Simulation summary

Q: What does MGGAC give for C20H17N3O3 (P1, No. 1) (under an applied pressure of 4 GPa)?
A: The calculated smallest direct gap is 3.491 eV.

Q: What does HSE06+D3(BJ) give for alpha-elemental nitrogen (Pa-3, No. 205) (+0.75% shear, axes [001] and [110])?
A: The calculated smallest direct gap is 9.463 eV.
Experimentally, N2 (Pa-3) has an optical gap of 8.5 eV (film, 6 K, VUV absorption).

Q: What does B3LYP give for C6H8Cl2N2Pd (P2/c, No. 13) (+1% equibiaxial strain in (010))?
A: The calculated smallest direct gap is 3.400 eV.

Task: estimate the r2SCAN result for LiNbO3-type lithium metatantalate (+3.38% shear, axes [0001] and [11-20]).
Answer: calculated smallest direct gap 4.303 eV
Measurements on unstrained LiTaO3 (R3c) find a smallest direct gap of 4.9 eV (298 K).

Task: estimate the HSE06 result for rock-salt cadmium(II) sulfide.
Answer: calculated smallest direct gap 2.742 eV
Experiment gives CdS (P63mc) a band gap of 2.42 eV.

Task: estimate the HSE06+D3(BJ) result for C10H4Cl5NO2S (P-1, No. 2) (-3% strain applied along the [001] axis).
Answer: calculated smallest direct gap 3.328 eV, strain energy per atom 0.333 meV atom⁻¹ and stress along the uniaxial loading direction (positive for tension) -0.231 GPa

Task: estimate the r2SCAN result for ordered Mg0.4Zn0.6S (I-4m2, No. 119) (in the unit cell of Mg2Cd3S5).
Answer: calculated smallest direct gap 2.420 eV

Q: What does HSEsol give for orthorhombic tridymite (silicon(IV) oxide) (C2221, No. 20) (-1% strain applied along the [100] axis)?
A: The calculated smallest direct gap is 7.390 eV.
In experiments on unstrained SiO2 (P42/mnm), the optical gap is 8.75 eV (single crystal, 290 K, optical absorption threshold).

Task: estimate the r²SCANh result for C5H10N2Te2 (C2/c, No. 15) (under an applied pressure of 2 GPa).
Answer: calculated smallest direct gap 2.059 eV

Task: estimate the DD-r²SCANH+SOC result for ScInS2 (P63/mmc) (+1% biaxial strain in the (10-10) plane, other dimensions held).
Answer: calculated smallest direct gap 2.409 eV

Task: estimate the HSE06 result for WHfAg2O6 (R3, No. 146).
Answer: calculated smallest direct gap 3.696 eV

Q: What does PBEsol give for Pb2MgS2Se (I4mm, No. 107)?
A: The calculated smallest direct gap is 0.808 eV.

Task: estimate the LC-ωPBE result for Ta2LuLaN4O2 (Fmm2, No. 42).
Answer: calculated smallest direct gap 7.024 eV and median optical excitation energy 11.65 eV

Q: What does DD-r²SCANH give for LaYO3 (lanthanum yttriate) (R-3, No. 148) (under an applied pressure of 6 GPa)?
A: The calculated smallest direct gap is 6.807 eV.

Q: What does HSE06 give for ZrBiLaPbO6 (R3, No. 146)?
A: The calculated smallest direct gap is 3.919 eV and the median optical excitation energy is 8.154 eV.

Task: estimate the evGW0@r²SCAN result for Li2Mg2Ca3P4 (P-3m1, No. 164).
Answer: calculated smallest direct gap 3.559 eV and median optical excitation energy 5.973 eV

Task: estimate the r²SCAN+rVV10 result for C7H5Br2NO2 (P-1) (+2% uniaxial strain along [010]).
Answer: calculated smallest direct gap 2.947 eV

Q: What does LDA give for HfPtO4 (Cmmm) (started as P2/m)?
A: The calculated smallest direct gap is 0.437 eV.

Q: What does mBEEF give for Cu2TiS2Te (Imm2)?
A: The calculated smallest direct gap is 0.530 eV.

Q: What does HSE06+D3(BJ) give for C7H3F2N (P21/m, No. 11) (under an applied pressure of 2 GPa)?
A: The calculated smallest direct gap is 4.302 eV.

Task: estimate the HSE06 result for V2Mg2SrO8 (R3m, No. 160).
Answer: calculated smallest direct gap 4.717 eV

Task: estimate the HSE06 result for tetragonal zircon BiVO4 (I41/amd).
Answer: calculated smallest direct gap 3.862 eV

Q: What does B3LYP give for ordered Mg0.4Zn0.6Se0.6Te0.4 (Cm, No. 8)?
A: The calculated smallest direct gap is 2.642 eV.

Task: estimate the HSE06 result for Pb3Cd2S3Se2 (Imm2, No. 44) (in the unit cell of Cd2Hg3S3Se2).
Answer: calculated smallest direct gap 0.986 eV